Q: What does DFT (PBEsol) give for Ta2PtGa3 (R-3m) (remark: without LO-TO splitting)?
A: The top zone-centre optical mode is 349 1/cm.

Q: What does rSCAN give for VTaC2 (Pmmn)?
A: The electronic DOS in a window of about ±0.2 eV centered on the Fermi energy is 0.448 states/eV per atom.

Task: estimate the HISS+SOC result for Sn3Si5GeC3 (Cm) (+3% biaxial (001) strain at constant perpendicular cell length).
Answer: calculated minimum direct band gap 0.446 eV, elastic strain energy 28.05 meV/atom and mean in-plane stress (negative in compression) 7.851 GPa

Q: What does DFT (r2SCAN) give for PbSi3 (C2/m)?
A: The unit-cell edge length a is 13.60 angstrom, the b-axis lattice constant is 4.093 angstrom, the c is 7.091 angstrom, the theoretical density is 4.971 g/cm^3, the avg. NN distance r_NN is 2.426 angstrom and the angle β between the conventional lattice vectors a and c is 99.29 °.

Task: estimate the DFT (PBEsol) result for Ti2Ru3IrAl2 (P4/mmm).
Answer: electronic DOS in a window of about ±0.2 eV centered on the Fermi energy 0.303 states/eV per atom, G_Hill 120.0 GPa, VRH-averaged elastic modulus E 307.6 GPa, elastic stiffness constant C11 429.0 GPa, elastic stiffness constant C12 135.2 GPa and elastic stiffness constant C13 137.2 GPa

Task: estimate the DFT-LDA result for ZnPS3 (C2/m).
Answer: calculated electronic band gap 2.12 eV
When it is measured, the optical gap is 3.4 eV.

Task: estimate the DFT (r2SCAN) result for ZnO (P3m1).
Answer: unit-cell edge length a 3.229 angstrom, c 15.69 angstrom, theoretical density 5.724 g/cm^3 and avg. NN distance r_NN 1.971 angstrom
In the lab, ZnO (zincite, P63mc) shows a density of 5.61 g/cm³.

Task: estimate the DFT (r2SCAN) result for HfZrO4 (Pmn21) (remark: without LO-TO splitting).
Answer: top zone-centre optical mode 698 1/cm

Q: What does MACE-MPA-0 (machine-learned potential) give for In2GeI4 (C2/m)?
A: The compression modulus is 10 GPa.

Q: What does hybrid DFT (HSE06) give for AuPt2Hf (I4/mmm) (+1% biaxial (001) strain at constant perpendicular cell length)?
A: The electronic DOS in a window of about ±0.2 eV centered on the Fermi energy is 0.236 states/eV per atom, the average v_F is 8.278 10⁵ m/s, the elastic strain energy is 4.782 meV/atom and the mean in-plane stress (negative in compression) is 4.490 GPa.

Q: What does DFT (PBEsol) give for scheelite-type MoCaO4 (I41/a) (uniaxial strain ε = +3% along [110])?
A: The average volume per atom is 12.9 Å³ per atom.
In experiments on unstrained MoCaO4 (I41/a), the volume is 12.99 Å³/atom (298 K, diffraction).

Q: What does DFT (r2SCAN) give for Zn2MgSSe2 (Cmc21)?
A: The theoretical density is 4.194 g/cm^3, the avg. NN distance r_NN is 2.399 angstrom, the unit-cell edge length a is 11.98 angstrom, the b-axis lattice constant is 6.946 angstrom, the c is 6.567 angstrom and the average of the 4 shortest interatomic distances from the Zn site is 2.428 angstrom.

Task: estimate the PET-MAD-S 1.6 (machine-learned potential) result for Al2Se5 (I4/m).
Answer: average volume per atom 25.3 Å³ per atom

Q: What does DFT (PBEsol) give for KBrCl2 (R-3m) (remark: without LO-TO splitting)?
A: The top zone-centre optical mode is 276 1/cm.

Q: What does DFT (PBEsol) give for Ga5PAs3Sb (R3m) (uniaxial strain ε = +2.25% along [11-20])?
A: The c is 49.29 angstrom, the theoretical density is 5.125 g/cm^3, the avg. NN distance r_NN is 2.442 angstrom, the shortest As–neighbor distance in the first coordination shell is 2.435 angstrom, the first-shell As bond distance (max.) is 2.485 angstrom and the ⟨ε_⊥⟩ is -0.568 %.

Task: estimate the DFT-LDA result for Al4GaN5 (I-4).
Answer: calculated electronic band gap 3.31 eV

Q: What does DFT (r2SCAN) give for Ta4InC2P (P-6m2)?
A: The electronic DOS in a window of about ±0.2 eV centered on the Fermi energy is 0.364 states/eV per atom.

Q: What does LAK give for Al3SrSi (I4mm) (remark: doubtful)?
A: The electronic DOS in a window of about ±0.2 eV centered on the Fermi energy is 0.292 states/eV per atom.

Q: What does MACE-MPA-0 (machine-learned potential) give for Zn2NiHf (F-43m)?
A: The formation energy from the elements is -0.28 eV per atom.

Task: estimate the GFN1-xTB (tight binding) result for Al3GaP3As (Pm) (remark: without LO-TO splitting).
Answer: top zone-centre optical mode 391 1/cm

Q: What does PET-MAD-S 1.6 (machine-learned potential) give for LiPd7 (Fm-3m) (remark: without LO-TO splitting)?
A: The top zone-centre optical mode is 319 1/cm.

Task: estimate the rVV10 result for PbBrI (P21/m).
Answer: calculated minimum direct band gap 2.159 eV

Task: estimate the SOGGA11 result for Na3ClF2 (P-3m1).
Answer: static ε_r 9.5

Task: estimate the DFT (r2SCAN) result for HgSnCd2S2Te2 (Cm) (remark: doubtful: the cell and its end members may not have kept one structure).
Answer: alloy formation enthalpy from the Cm parent compounds CdHgSTe and CdSnSTe 35.99 meV/atom

Q: What does DFT (r2SCAN) give for K2SrGeCl6 (R3)?
A: The calculated minimum direct band gap is 4.349 eV.

Task: estimate the PET-OMAD-S (machine-learned potential) result for Al3Pt2Sc (P6/mmm) (remark: without LO-TO splitting).
Answer: top zone-centre optical mode 518 1/cm

Q: What does DFT (r2SCAN) give for AlGaIn2O6 (P-6m2) ((0001) plane strained biaxially by +2.4%)?
A: The elastic strain energy is 12.35 meV/atom and the mean in-plane stress (negative in compression) is 7.087 GPa.

Q: What does optB86b-vdW give for Cu3Au-type Pt3Ti (uniaxial strain ε = -2% along [111])?
A: The average volume per atom is 15.0 Å³ per atom.
When unstrained Pt3Ti (Pm-3m) is measured, the volume is 14.80 Å³/atom (diffraction).

Task: estimate the hybrid DFT (HSE06) result for AgScS2 (P3m1).
Answer: calculated electronic band gap 2.58 eV

Task: estimate the DFT (r2SCAN) result for InSrClBr2 (P21/m).
Answer: average volume per atom 34.5 Å³ per atom

Task: estimate the TM result for PtRh2Pd (I-4m2).
Answer: average volume per atom 14.3 Å³ per atom

Q: What does PET-OMAD-S (machine-learned potential) give for Zn2HgCdS4 (I-4) (using the CdHgZn2Se4 cell parameters) (remark: without LO-TO splitting)?
A: The top zone-centre optical mode is 250 1/cm.